| crystal | symmetry | system | method | remark | ω_max(Γ) [cm⁻¹] | measured |
|---|---|---|---|---|---|---|
| TaVS5 | P-1 | - | r2SCAN | without LO-TO splitting | 451 | - |
| Sr3BAsO3 | P63/mmc | - | r2SCAN | without LO-TO splitting | 1248 | - |
| elpasolite Cs2KCuF6 | - | - | LDA | without LO-TO splitting | 502 | - |
| α-titanium | - | +2.4% biaxial strain in the (10-10) plane | PET-MAD-S 1.6 (machine-learned potential) | without LO-TO splitting | 154 | - |
| TiGeO4 | I-4m2 | - | r²SCAN+D3(BJ)-ATM | without LO-TO splitting | 767 | - |
| palmierite-type Ba3Nb2O8 | R-3m | - | r2SCAN | without LO-TO splitting | 856 | - |
| BaSrMgSb2 | Cmc2_1 | - | PBEsol | without LO-TO splitting | 245 | - |
| indium niobate | Pnc2 | - | r2SCAN | without LO-TO splitting | 837 | InNbO4 (P2/c): highest zone-centre phonon = 817 cm⁻¹ (powder, Raman spectroscopy) |